Simulation summary

monoclinic O₃₂PtSi₁₅ [C2, No. 5]
functional: r²SCAN0
volume: 7.7 Å³/atom

tetragonal Nb₈PdSb₄Si₂ [I4̄2m, No. 121]
functional: r2SCAN meta-GGA
volume: 18.3 Å³/atom

cubic tellurium(VI) oxide (TeO₃) [Im3̄, No. 204]
functional: r²SCAN+rVV10
volume: 11.9 Å³/atom
expt.: TeO3 (R-3c): volume = 11.35 Å³/atom (diffraction)

alpha-NbO2 [I41/a]
functional: r2SCAN meta-GGA
volume: 11.8 Å³/atom
expt.: volume = 11.71 Å³/atom (diffraction)

spinel MgV2O4 [Fd-3m]
functional: r2SCAN meta-GGA
volume: 10.6 Å³/atom
expt.: volume = 10.66 Å³/atom (diffraction)

WB2S4 [P-6m2]
functional: HSE06+D3
volume: 14.7 Å³/atom

tetragonal Bi₁₁La₁₆RuTe₄ [I4/mmm, No. 139]
functional: r²SCAN+rVV10
volume: 35.1 Å³/atom

half-Heusler GeIrNb
functional: r2SCAN meta-GGA
volume: 17.9 Å³/atom
expt.: GeIrNb (Pnma): volume = 15.52 Å³/atom (diffraction)

monoclinic In₂N₄SnZn [Pc, No. 7]
functional: r²SCAN+rVV10
volume: 14.4 Å³/atom

ZnSi4N4 [P21/c]
functional: r2SCAN meta-GGA
volume: 13.8 Å³/atom

monoclinic GaO₃₂RaSc₁₅Zn₇ [Cm, No. 8]
functional: r²SCANh
volume: 12.1 Å³/atom

Co3RuAl4 [Im-3m]
functional: r2SCAN meta-GGA
volume: 11.8 Å³/atom